First-principles data

| Compound | Space group | System | Functional | Remark | Result | expt. |
|---|---|---|---|---|---|---|
| Hf6C5N | C2/m | dilute Re solute | r2SCAN | - | enthalpy of solution of Re 1.53 eV; heat of solution of rhenium at its solubility limit 1.66 eV; V(cell with one Re solute) − V(pristine cell) -5.2 Å^3 | - |
| Fe7Al3 | C2/m | - | r2SCAN | - | bulk modulus K 151 GPa | - |
| Cd2GeSiP4 | I-4 | - | r2SCAN | - | bulk modulus K 78 GPa | - |
| Ba8HfW16O51(TeO3)7 | Cm | - | r2SCAN | - | volume 14.9 Å³ per atom | - |
| Ag2HgGeTe3S | Cm | - | HSE06 with spin-orbit coupling where it matters, averaged at 300 K, over all directions | - | average effective mass of holes with the HSE06 hybrid functional 0.30 mₑ | - |
| Y6CN2 | C2/m | - | r2SCAN+rVV10 | - | net spin moment 0.00 μB/atom | - |
| pseudowollastonite-type SrGeO3 | C2/c | - | HSE06 | - | calculated minimum vertical gap between the valence and conduction bands 5.29 eV | SrGeO3 (cubic perovskite, Pm-3m): smallest direct gap 3.5 eV |
| TaNi | Cmcm | (111) slab, NM calculation | r2SCAN | - | specific surface energy 2.41 J/m2 | - |
| Rb5As2Br2 | C2/m | - | r2SCAN+rVV10 | - | crystal density 3.59 g/cm³; E_compound − E_competing phases 55 meV per atom; cohesive energy per atom 2.59 eV per atom; DOS at the Fermi level 0.22 per eV per atom | - |
| Ba2Ca2Zn | I4/mmm | - | r2SCAN+rVV10 | - | net spin moment 0.08 μB/atom | - |
| Ti4TaAl3 | I4/mcm | (101) surface | r2SCAN | - | specific surface energy 2.05 J/m2 | - |
| lithium niobite (LiNbO2) | - | (0001) slab | the study of adsorption in HSE06+D4 (starting from r2SCAN's structures) | at this coverage | ΔE_ads(OH) at the HSE06-D4 level -0.302 eV | - |
| B6As | R-3m | - | r2SCAN+rVV10, Reuss's bound at 300 K | - | bulk modulus in the Reuss approximation at T = 300 K from the r2SCAN meta-GGA 185.5 GPa | bulk modulus 150 GPa (powder, 300 K, synchrotron X-ray diffraction in a diamond anvil cell) |
| ordered ZnSe0.875S0.125 | F-43m | - | r2SCAN+rVV10 | - | crystal density 5.22 g/cm³; E_compound − E_competing phases 5 meV per atom; cohesive energy per atom 3.06 eV per atom | - |
| LaMg3Mn2O8 | Amm2 | (120) surface | r2SCAN | perhaps lowered by a distortion | specific surface energy 0.24 J/m2 | - |
| Ca2Pd2Ag | Immm | - | r2SCAN | - | volume 21.8 Å³ per atom | - |